Calculated properties

Q: What does rMS-RPBEl give for a Pb atom occupying a Bi lattice site (Pb_Bi) in a sheet of SiBiTe3 (1 in every 6 substituted)?
A: The WF is 5.2 eV.

Q: What does HSE give for a neutral Sc vacancy defect (Vac_Sc) in Ga2Ru2Sc in P4/mbm, no. 127 (30-atom simulation cell, with respect to the elemental phases) (remark: doubtful: it includes the strain energy of another functional's geometry)?
A: The formation enthalpy is -0.1 eV.

Q: What does GGA-PBEsol give for AuNi4Tb in F-43m, no. 216?
A: The lattice parameter a is 6.846 Å.
As measured, it has a = 7.074 Å (MgSnCu4 type, X-ray powder diffraction).

Q: What does HSE give for a (100)-oriented MgBa2S2I2 surface in I4/mmm, no. 139 (7.4 Å thin film)?
A: The calculated direct band gap is 3.058 eV.

Q: What does r²SCAN give for IrTaSi in Pnma, no. 62?
A: The lattice parameter a is 6.399 Å, the unit-cell parameter b is 3.781 Å and the c-axis lattice parameter is 7.276 Å.
Experimentally, it has a = 6.381, b = 3.787, c = 7.268 Å (diffraction, on the paper's own axes).

Q: What does GGA-PBEsol give for a (001)-oriented monoclinic Co2NiSe4 surface (5.3 Å thin film)?
A: The E_surf is 0.9 J/m2.

Task: estimate the GGA-PBEsol result for a neutral Ga-on-As antisite (site 1 of 2) in Ga7P2As2Sb3 in Cm (42-atom cell).
Answer: calculated gap between the highest occupied and lowest unoccupied levels 0.000 eV

Q: What does HSE give for the (110) surface of KNa2Sb in Fm-3m (8.2 Å film)?
A: The EA is 2.8 eV.
Experiment gives KNa2Sb (Fm-3m) an electron affinity of 1 eV.

Task: estimate the HSE result for a thin (111)-oriented layer of TaH2 (thickness: approx. 10 Å).
Answer: density of electronic states g(E) within roughly 0.2 eV on either side of the Fermi level 0.391 states/eV per atom

Q: What does r²SCAN give for a Cl atom occupying a Se lattice site (Cl_Se) (next to 1 Cr, 3 Na and 2 Sc) in CrScNa2Se4 in P2/m, no. 10 (1 in every 16 substituted)?
A: The lattice parameter a is 6.686 Å, the unit-cell parameter b is 3.841 Å, the c-axis lattice parameter is 7.214 Å, the average of the 6 shortest interatomic distances from the doping site is 2.863 Å and the lattice volume change on a per-atom basis is 0.365 %.

Q: What does GGA-PBEsol give for a (101)-oriented Cr2La3N6 surface in I4/mmm, no. 139 (7.5 Å thin film)?
A: The mean nearest-neighbour distance is 2.025 Å, the geometric slab thickness excluding atomic radii is 7.038 Å and the minimum distance between any two atoms is 1.672 Å.

Q: What does GGA-PBEsol give for Zr2SeS in Pc, no. 7 (remark: doubtful)?
A: The RI at 193 nm is 2.421 and the extinction coefficient κ (λ = 193 nm) is 2.346.